Simulation summary

| formula | space group | system | experiment | method | remark | result |
|---|---|---|---|---|---|---|
| HfGeTi2O8 | Pmm2, no. 25 | -3% (001) biaxial strain | - | rVV10 | - | mean atomic volume 11.3 Å3/atom |
| Ti2VCN2 | C2/m, no. 12 | -1.5% (100) biaxial strain | - | CHGNet 0.3.0 (machine-learned potential) | - | mean atomic volume 9.4 Å3/atom |
| TiSn2Se6 | P-3m1 | - | - | PET-OMat-S (machine-learned potential) | doubtful: it includes the strain energy of another functional's geometry | E_form -0.55 eV atom⁻¹ |
| W3NbS7Se | P3m1, no. 156 | -1% (0001) biaxial strain | - | GFN1-xTB (tight binding) | - | N(E) within ~0.4 eV of E_F 0.249 states/eV per atom; strain-induced change in total energy 2.163 meV/atom; mean biaxial stress (tension positive) -2.182 GPa |
| SnSi7C8 | Pm, no. 6 | - | - | LDA | - | mean atomic volume 10.7 Å3/atom |
| Co | Fm-3m, no. 225 | without spin polarization | Co (Fm-3m): volume 11.13 Å³/atom (291 K, diffraction) | LDA | - | mean atomic volume 9.6 Å3/atom |
| Nb2CN | R-3m, no. 166 | +0.5% (10-10) biaxial strain | - | PBEsol | - | mean atomic volume 10.9 Å3/atom |
| Cd2AlNbS6 | R3, no. 146 | (11-20) in-plane biaxial strain of +1.5%, no out-of-plane cell relaxation | - | PBE | - | conduction-band effective mass 0.33 mₑ |
| Te-I | - | [1-100] axis strained uniaxially by +0.8% | unstrained Te (P3121): highest zone-centre phonon 141.2 cm⁻¹ (powder, Raman) | PBEsol | without LO-TO splitting | highest phonon wavenumber at q = 0 (without LO–TO splitting) 126 cm^-1 |
| Sm2S3 | Pnma, no. 62 | - | - | LDA | - | mean atomic volume 21.0 Å3/atom |
| HfSiC2 | P-4m2, no. 115 | - | - | RPBE | without LO-TO splitting | highest phonon wavenumber at q = 0 (without LO–TO splitting) 733 cm^-1 |
| Pd2CuBi | P-6m2, no. 187 | - | - | PET-MAD-S 1.6 (machine-learned potential) | - | mean atomic volume 19.1 Å3/atom |
| TaMoC2 | P4/mmm, no. 123 | - | - | PBE | - | N(E) within ~0.2 eV of E_F 0.470 states/eV per atom; average Fermi velocity 6.751 10⁵ m/s; Hill-averaged shear modulus G_H 189.0 GPa; VRH Young's modulus 475.4 GPa; C11 570.0 GPa; C12 261.2 GPa |
| CdHgZnS3 | P3m1 | -2.4% biaxial strain in the (0001) plane | - | SevenNet-0 (machine-learned potential) | - | frequency of the lowest Γ-point optical mode (negative values denote imaginary frequencies) 29.91 cm^-1 |
| LuFeAl2O6 | R32, no. 155 | - | - | r²SCAN | not the ground state | largest atomic spin magnetic moment 4.081 Bohr magnetons |
| Pb3SeO6 | Cmcm | - | - | r2SCAN+rVV10 | - | conduction-band effective mass 0.57 mₑ |